| Crystal | Symmetry | Case | Method | Result | measured |
|---|---|---|---|---|---|
| Hf6Zn4InPb | #139 | +3% (001) biaxial strain | r2SCAN+rVV10+SOC | DOS within ~0.4 eV of E_F 0.692 states/eV per atom | - |
| MoPt4 | #139 | - | r2SCAN | DOS within ~0.2 eV of E_F 0.931 states/eV per atom | - |
| cubic NaTaO3 | Pm-3m | - | PET-OMat-S (machine-learned potential) | volume 12.6 Å^3/atom | volume = 12.15 Å³/atom (diffraction) |
| Ir2Pt5Ge3Si5 | #160 | lattice parameters set to Co2Pt5Ge3Si5 values | r2SCAN | DOS within ~0.4 eV of E_F 0.448 states/eV per atom | - |
| Ni7Pt2 | P-31m | - | MACE-MPA-0 (machine-learned potential) | min. optical phonon freq. at Γ (imag. as negative) 83.36 cm^-1 | - |
| Cu2ZnGeTe4 | #121 | applied [001]–[100] shear of +2.25% | HSE06 | theoretical minimum direct band gap 0.451 eV | - |
| CoNi2Ge | #123 | - | r2SCAN+rVV10 | net spin moment 0.48 μ_B/atom | - |
| In2Ga3As4Sb | #160 | - | PET-OMat-S (machine-learned potential) | E_f -0.23 eV/atom | - |